DFT results

* AlYMgSi<sub>2</sub> (P3m1): r²SCAN (remark: without LO-TO splitting) highest optical phonon frequency at Γ 367 1/cm
* Ag<sub>2</sub>SiTeO<sub>6</sub> (R3): r²SCAN frequency of the lowest Γ-point optical mode (negative values denote imaginary frequencies) 79.39 1/cm
* Sn<sub>2</sub>As<sub>2</sub>Te<sub>5</sub> (P-3m1), -1% biaxial strain in the (0001) plane: r²SCAN+rVV10 average volume per atom 29.5 Å3/atom
* InAg<sub>6</sub> (C2/m): HSE D(E) averaged from about 0.2 eV below to about 0.2 eV above E<sub>F</sub> 0.235 states/eV per atom
* ScZnSe<sub>2</sub> (P4/mmm), on the lattice of MgScSe2: r²SCAN ρλ perpendicular to the c-axis 13.11 10⁻¹⁶ Ω m², ρ<sub>0λ</sub> along c 17.59 10⁻¹⁶ Ω m²
* WInN<sub>3</sub> (P2<sub>1</sub>/m): GGA-PBEsol (remark: without LO-TO splitting) highest optical phonon frequency at Γ 925 1/cm
* Sc<sub>3</sub>N<sub>2</sub> (P-3m1), +0.5% biaxial strain in the (0001) plane: r²SCAN lattice strain Δd/d<sub>0</sub> of the (0001) planes -0.183 %
* ordered In<sub>0.5</sub>Ga<sub>0.25</sub>Al<sub>0.25</sub>Se (C2): evGW0@r²SCAN calculated min. direct gap 2.631 eV
* Ca<sub>6</sub>SeS<sub>4</sub> (C2/m): GGA-PBEsol average volume per atom 24.7 Å3/atom
* dicadmium stannate (C2/m): GGA-PBEsol electron effective mass m* 0.22 m_0 [observed: Cd2SnO4 (alloy, Fd-3m): electron mass 0.35 m_e (film, Drude fit of reflectance and transmittance)]
* AlZnPSe (R3m): r²SCAN electron effective mass m* 0.36 m_0
* AuIn (I41/amd): r²SCAN crystal density 12.72 g/cc, average nearest-neighbor distance ⟨d<sub>NN</sub>⟩ 2.994 Å, cell length a 4.235 Å, length of lattice vector c 9.075 Å, average nearest-neighbor distance at the 12-coordinate In site 3.067 Å
* ordered SnS<sub>1.5</sub>Se<sub>0.5</sub> (Ima2), -1% biaxial strain in the (001) plane: HSE calculated min. direct gap 1.560 eV
* trigonal barium silicide, -2.25% biaxial strain in the (11-20) plane: r²SCAN (remark: doubtful) bulk resistivity × MFP, directional mean 23.88 10⁻¹⁶ Ω m²
* Nb7Cu (P4/mmm): HSE (remark: without LO-TO splitting) highest optical phonon frequency at Γ 241 1/cm
* W<sub>5</sub>Ti<sub>3</sub> (Pmm2): BLYP (remark: doubtful: it includes the strain energy of another functional's geometry) formation energy from the elements 0.03 eV atom⁻¹
* AuSn2 (R-3m), +0.75% shear strain between [11-20] and [0001]: HSE frequency of the lowest Γ-point optical mode (negative values denote imaginary frequencies) 101.5 1/cm
* Heusler Co<sub>2</sub>MnSi, +4.5% biaxial strain in the (110) plane: MACE-MPA-0 (machine-learned potential) E(ε) − E(0) 46.51 meV per atom, half-trace of the in-plane stress tensor (compression negative) 13.10 GPa
* Cd3Hg3Se2Te2S2 (Cm): Stillinger-Weber (force field) aggregate shear-wave velocity V<sub>S</sub> 1.826 km s⁻¹, θ<sub>D</sub>^el 198.6 K
* stannic selenide (I-42d), -4.5% uniaxial strain along [110], other dimensions held: vdW-DF2 (remark: doubtful: it relaxed to a cell whose proportions differ from the given one's by over 8%; without LO-TO splitting) highest optical phonon frequency at Γ 211 1/cm
* Be2Zn3S3Se2 (R3m): PET-OMat-S (machine-learned potential) formation energy from the elements -0.79 eV atom⁻¹
* CrMg<sub>2</sub>SO<sub>8</sub> (Amm2): GGA-PBEsol aggregate shear-wave velocity V<sub>S</sub> 3.823 km s⁻¹, θ<sub>D</sub>^el 556.9 K
* Ni<sub>5</sub>Ta (Cmmm), on the lattice of VNi5: vdW-DF-cx D(E) averaged from about 0.2 eV below to about 0.2 eV above E<sub>F</sub> 0.729 states/eV per atom
* BiTiS<sub>2</sub> (P-6m2), +3.6% shear strain between [11-20] and [0001]: GGA-PBEsol total magnetic moment per atom 0.09 μ_B/atom